Computed values

La3Cu4P4O2 (space group I4/mmm), neutral Cu-on-P antisite (4-fold site), 26-atom cell / N12 / average DOS within approximately ±0.4 eV of the Fermi level: 0.188 states/eV per atom
Au1 Ca1 P1 (space group P6₃/mmc, no. 194), Sb on the P site (SbP), substitution level 1/8 / HSE / theoretical HOMO-LUMO energy gap ΔEHL: 0.000 eV
Mg1 O5 Ti1 Zr1 (space group C2/m, no. 12) / HSE / theoretical direct band gap: 4.687 eV
(010) Cd2 Mg1 S1 Te2 surface (space group Cm, no. 8), 6.6 Å thick film / GGA-PBEsol / E_surf: 0.35 J m-2
Zn3P2O8 (space group P-1) / r²SCAN+D3(BJ) / atomic volume: 11.0 Å^3/atom; vs measured: Zn3P2O8 (C2/c): volume 12.80 Å³/atom (diffraction)
(11-20) Ga4 In1 P5 surface (space group R3m, no. 160), 3.9 Å thick film / GGA-PBEsol / IP: 5.56 eV
Se1 Te2 (space group P6₃mc, no. 186), 2D form, 2L / r²SCAN+D4 (remark: doubtful) / IP: 5.86 eV
Mo1 S4 W1 (space group Cmm2, no. 35), 2D form, 3L / HSEsol / theoretical direct band gap: 2.170 eV; vs measured: bulk Mo0.5W0.5S2 (alloy, 2H, P63/mmc): smallest direct gap 1.94 eV (80 K, reflectance spectroscopy)
MgAl2Se4 (space group R-3m), sheet, 2 layers / r²SCAN+D4 / EA: 3.30 eV
Fe5Si (space group Cmmm) / N12 / theoretical energy band gap: 0.00 eV
CsLiZrF6 (space group P312) / PET-MAD-S 1.6 (machine-learned potential) / elastic modulus C44: 12.53 GPa / Poisson's ratio νH in the Hill approximation: 0.320 / longitudinal sound velocity vl (polycrystalline): 3.476 km s⁻¹ / isotropic aggregate VS: 1.788 km s⁻¹ / elastic Debye temperature θD: 225.4 K
Ag2 Cu2 S4 Ti1 (space group I-42m, no. 121), P on the S site (PS), substitution level 1/16 / N12 (remark: doubtful: the moment doesn't fit the electron count, so bands are partly filled on this k-mesh) / total spin magnetic moment of the cell: 0.699 μB / highest spin magnetic moment among all atomic sites: 0.082 μB
SrNbO3 (space group Pnma), (001) surface, 8.5 Å film / r²SCAN / E_surf: 1.44 J m-2
(110) Ga1 Pd1 Zr2 surface (space group P4/mmm, no. 123), 6.4 Å thick film / r²SCAN / average DOS within approximately ±0.2 eV of the Fermi level: 0.821 states/eV per atom
Ag2 Al9 Ti1 (space group P4/mmm, no. 123), Au on the Ag site (AuAg), substitution level 1/8 / r²SCAN / substitution energy: -0.72 eV
Bi1 Ge1 Te3 (space group P-31m, no. 162) / rev-vdW-DF2 / formation enthalpy: -0.15 eV/atom
Ga1 In1 Te3 (space group Cmc2₁, no. 36) / rev-vdW-DF2 / formation enthalpy: -0.24 eV/atom
O3 Sb1 Tl1 (space group R-3, no. 148), Cl on the O site (ClO), substitution level 1/18 / GGA-PBEsol / theoretical widest gap in the density of states around EF: 1.438 eV / theoretical HOMO-LUMO energy gap ΔEHL: 0.265 eV
Bi (space group P6₃/mmc, no. 194) / r²SCAN / atomic volume: 45.0 Å^3/atom; vs measured: Bi (R-3m): volume 35.38 Å³/atom (diffraction)
Au1 Si1 Sr1 (space group P-6m2, no. 187), Cd on the Au site (CdAu), substitution level 1/8 / r²SCAN+SOC / average DOS within approximately ±0.4 eV of the Fermi level: 0.460 states/eV per atom
La5 Ru2 Zn1 (space group Fmmm, no. 69) / r²SCAN+D3(BJ) / average DOS within approximately ±0.4 eV of the Fermi level: 0.916 states/eV per atom
Au3 V1 (space group Pm-3m, no. 221) / r²SCAN / total magnetic moment per atom: 0.89 Bohr magnetons per atom
Hf2 In3 Mg1 (space group Cmmm, no. 65) / HSE / average DOS within approximately ±0.4 eV of the Fermi level: 0.299 states/eV per atom
La2 Ru1 Zn4 (space group P4/nmm, no. 129) / PBEsol+DMFT / theoretical energy band gap: 0.00 eV
(110) Ag8 Sc1 Zn2 surface (space group C2/m, no. 12), 11.9 Å thick film / optPBE-vdW / work function Φ: 4.37 eV
L12 Fe₃Ga, Hg on the Ga site (HgGa), doped with 12.5% mercury / GGA-PBEsol / average DOS within approximately ±0.4 eV of the Fermi level: 0.707 states/eV per atom / spin polarization near the Fermi level: -17.76 % / total spin magnetic moment of the cell: 55.5 μB / highest spin magnetic moment among all atomic sites: 2.391 μB
(10-11) Co1 Cu2 Pt2 surface (space group R-3m, no. 166), 4.6 Å thick film / r²SCAN / total magnetic moment per atom: 0.57 Bohr magnetons per atom
(001) F4 Fr5 H1 surface (space group I4/m, no. 87), 6.1 Å thick film / HSE / IP: 3.81 eV
Hf1 N3 Ti2 (space group P4/nmm, no. 129), S on the N site (SN) (next to 6 Ti), substitution level 1/24 / GGA-PBEsol (remark: doubtful) / substitution energy: 2.11 eV
Mg3La3PdIn2 (space group P-62m), (10-10) surface, 19.8 Å film / r²SCAN / average DOS within approximately ±0.2 eV of the Fermi level: 0.983 states/eV per atom
(010) La1 Rh2 Zn5 surface (space group Immm, no. 71), 11.2 Å thick film / r²SCAN / mean nearest-neighbour distance: 2.559 angstrom / film thickness t from the outermost nuclear positions: 9.979 angstrom / minimum atomic pair distance r_min: 2.455 angstrom
Co, thin (0001)-oriented layer, thickness ~10 Å, Ir replacing the outermost Co atoms / HISS / work function Φ: 5.58 eV